Q: What does r²SCAN+D3(BJ) give for HfS2Br2 (space group C2/m) (+4.5% biaxial strain in the (001) plane)?
A: The calculated VBM–CBM gap is 1.85 eV.

Task: estimate the DFT-HSE06 result for tetragonal strontium cadmium germanide SrCd4Ge3 (space group No. 123).
Answer: calculated VBM–CBM gap 0.00 eV

Task: estimate the DFT-HSE06 result for rhombohedral V-Ru-Ir compound V2Ru3Ir3 (space group No. 166).
Answer: calculated VBM–CBM gap 0.00 eV

Task: estimate the B1WC result for trigonal SiC (space group No. 156) (ε_[1-100] = -1%, uniaxial).
Answer: calculated VBM–CBM gap 2.57 eV
Measurements on unstrained SiC (phase not stated) find a band gap of 2.86 eV (indirect).

Task: estimate the MS0 result for tetragonal Cd3SnSe2Te2 (space group No. 99) (cell parameters taken from Pb3SnSe2Te2) (remark: doubtful: a control may not isolate what it is meant to, or may not be quite as described).
Answer: calculated VBM–CBM gap 0.00 eV

Q: What does DFT (LDA) give for monoclinic WSSe (space group No. 6)?
A: The calculated VBM–CBM gap is 0.89 eV.
In experiments on WSSe (P3m1), the optical gap is 1.9 eV (film, 1 layer, 0 K, photoluminescence).

Q: What does HSE03 give for B4N3Sb (space group Amm2)?
A: The calculated VBM–CBM gap is 0.00 eV.

Task: estimate the DFT-r2SCAN result for ilmenite-type ZnSiO3.
Answer: calculated VBM–CBM gap 4.68 eV

Task: estimate the HSEsol result for triclinic C10H22MnN4O16P4 (space group No. 2) (at p = 2.5 GPa).
Answer: calculated VBM–CBM gap 4.57 eV

Task: estimate the HISS result for tetragonal Mg-Ag-Al-In compound Mg8Ag6AlIn (space group No. 139).
Answer: calculated VBM–CBM gap 0.00 eV

Q: What does DFT-HSE06 give for orthorhombic Pt-Co-Al compound PtCo5Al6 (space group No. 65)?
A: The calculated VBM–CBM gap is 0.00 eV.

Q: What does TASK give for monoclinic C5H13Cl3N2Zn (space group No. 4)?
A: The calculated VBM–CBM gap is 7.30 eV.

Q: What does rev-vdW-DF2 give for ZrTiSe6 (space group P-1)?
A: The calculated VBM–CBM gap is 0.17 eV.

Task: estimate the HSE12s result for trigonal Hf2Sn3S4Se6 (space group No. 156).
Answer: calculated VBM–CBM gap 1.13 eV

Q: What does DFT (LDA) give for cubic Cr-Ni compound Cr7Ni (space group No. 229)?
A: The calculated VBM–CBM gap is 0.00 eV.

Task: estimate the HSE12 result for orthorhombic magnesium titanium oxide Mg2TiO4 (space group No. 74) (at p = 8 GPa).
Answer: calculated VBM–CBM gap 5.72 eV